First-principles data

ReB2-type RuB2 / DFT-PBEsol / formation energy from the elements: -0.3 eV per atom
Cu2 Ni1 in No. 63 / DFT-HSE06 / density of states within about 0.2 eV of the Fermi energy: 0.240 states/eV per atom
Al3 Pt1 in No. 194 / MS-B86bl / calculated E_gap: 0.0 eV
Cl1 Cs1 Li2 Te1 in No. 107 / DFT-PBEsol / lattice constant a: 4.494 Å / c-axis lattice parameter: 13.98 Å / ρ: 3.643 g/cm^3 / average nearest-neighbor distance ⟨d_NN⟩: 2.832 Å
Al5 As3 Sb2 in No. 160 / DFT-HSE06 / calculated E_gap: 1.3 eV
In1 Nb3 in No. 223, at 3 GPa / PET-MAD-S 1.6 (machine-learned potential) / V/N: 18 Å³ per atom; vs measured: In1 Nb3 (Pm-3n) at ambient pressure: volume = 18.64 Å³/atom (diffraction)
NaZr2SbTe2 in R-3m / MACE-MPA-0 (machine-learned potential) / formation energy from the elements: -0.8 eV per atom
LaRuGe2 in R-3m / DFT-PBEsol / lowest Γ-point phonon frequency excluding acoustic modes (imaginary reported as negative): 125.6 cm^-1
Hf1 Nb2 O7 in No. 205 / DFT-r2SCAN / electron effective mass: 0.79 m₀
Hf2 N2 Se1 in No. 164 / WC (remark: doubtful: it includes the strain energy of another functional's geometry) / formation energy from the elements: -1.7 eV per atom
B20 PtAl in P213, -1.6% biaxial strain in the (111) plane / CHGNet 0.3.0 (machine-learned potential) / E_strain: 3.301 meV per atom / mean in-plane normal stress in the tension-positive convention: -2.182 GPa
Cd1 S1 Se2 Zn2 in No. 8, +1% uniaxial strain along [100] / DFT-r2SCAN / total (electronic + ionic) dielectric constant: 10
Ni1 Pd1 Zn2 in No. 123 / PET-OMat-S (machine-learned potential) / V/N: 13 Å³ per atom
Li3YAs2 in P-3m1 / PET-OMat-S (machine-learned potential) / lowest Γ-point phonon frequency excluding acoustic modes (imaginary reported as negative): 123.3 cm^-1
delafossite AgAlO2 in No. 166, at 6 GPa / PET-OMAD-S (machine-learned potential) (remark: without LO-TO splitting) / top zone-centre optical mode: 714 cm^-1; vs measured: AgAlO2 (3-layer polytype, R-3m) at ambient pressure: highest zone-centre phonon = 711 cm⁻¹ (powder, Raman)
Ag3 V1 in No. 221 / DFT-r2SCAN / magnetization M: 0.9 Bohr magnetons per atom
In2 S3 Se3 Y2 in No. 1 / SevenNet-0 (machine-learned potential) / V/N: 26 Å³ per atom
Pb3Sn3S4Se2 in P3m1, +2% uniaxial strain along [0001] / PET-OMat-S (machine-learned potential) (remark: without LO-TO splitting) / top zone-centre optical mode: 221 cm^-1
As3 Ga3 In1 Sb1 in No. 6 / optPBE-vdW / Debye temperature derived from elastic moduli: 259.9 K
Ba2Sc2Ag2S4TeSe in Amm2 / rMS-RPBEl / V/N: 26 Å³ per atom
As2 Bi1 H3 Sr3 Zn3 in No. 146, at 2.5 GPa / DD-r²SCANH / calculated minimum direct band gap: 2.039 eV
antiperovskite Ti3InN / DFT-PBEsol / V/N: 14 Å³ per atom
Zn2Sn2As3Sb in C2, -0.8% biaxial strain in the (001) plane / SG4 / V/N: 26 Å³ per atom
Cl2 Li1 O4 Sb3 in No. 38 / DD-RSH-CAM / calculated minimum direct band gap: 4.038 eV
SrCaAuSb in F-43m / r²SCAN+rVV10 / electron effective mass: 0.16 m₀
La2YSnN in P4/mmm / TM / formation energy from the elements: -1.1 eV per atom
Bi2 Li5 Rb1 in No. 156 / PET-OMat-S+D3(BJ) (machine-learned potential) / formation energy from the elements: -0.5 eV per atom
VCu4 in C2/m / HISS (remark: not the ground state) / density of states within about 0.4 eV of the Fermi energy: 0.229 states/eV per atom / largest on-site spin moment: 2.512 Bohr magnetons
C1 Sn13 in No. 119 / DFT (LDA) / V/N: 30 Å³ per atom
Au1 Ca1 Ni1 Si2 in No. 119 / PET-OMat-S (machine-learned potential) / formation energy from the elements: -0.5 eV per atom
KGeO6I in P312, +2.4% uniaxial strain along [1-100] / r²SCAN+D3(BJ) / lowest Γ-point phonon frequency excluding acoustic modes (imaginary reported as negative): 113.5 cm^-1 / mean electronic dielectric constant ε_∞: 2.941 / mean long-wavelength refractive index: 1.715
Cr1 Mg2 O8 S1 in No. 38 / GW (G0W0 from HSE06) / calculated E_gap: 5.7 eV